Calculated properties

* FeRh3Al2 (space group P4/mmm): rSCAN net magnetization 0.75 μB/atom
* NaCrHfTe4 (space group Cm), spins alternating (010) planes: r²SCAN net magnetization 0.00 μB/atom
* Mn4NiAl5 (space group P4/mmm), +1% biaxial strain in the (100) plane: PBEsol net magnetization 0.89 μB/atom [lab value: unstrained Ni0.2Mn0.8Al (alloy, Pm-3m): saturation moment per atom = 0.62 μB (4 K, vibrating sample magnetometry)]
* Ba2IrCoCd4 (space group Amm2): MS1 net magnetization 0.20 μB/atom
* CrPt2Cd (space group P4/mmm), +2.4% uniaxial strain along [110], other dimensions held: HSE06 net magnetization 0.00 μB/atom
* PtCoCu6 (space group P4/mmm), +2.4% biaxial strain parallel to (001), zero out-of-plane strain: PBEsol net magnetization 0.18 μB/atom
* VFeNi4 (space group Cmmm), on the lattice of VFePd4: PBEsol (remark: doubtful) net magnetization 0.00 μB/atom
* wurtz-stannite Cu2FeSiS4, ++−− spin pattern: B1WC net magnetization 0.00 μB/atom
* Cs2Li2RhO4 (space group Immm): HSE06 net magnetization 0.11 μB/atom
* copper aluminate spinel, +0.5% strain applied along the [001] axis: PBEsol net magnetization 0.14 μB/atom
* Mn2CuCd (space group F-43m), cell parameters taken from Mn2CuIn: LDA net magnetization 0.06 μB/atom
* HfVS3Te (space group P3m1): r2SCAN+rVV10 net magnetization 0.21 μB/atom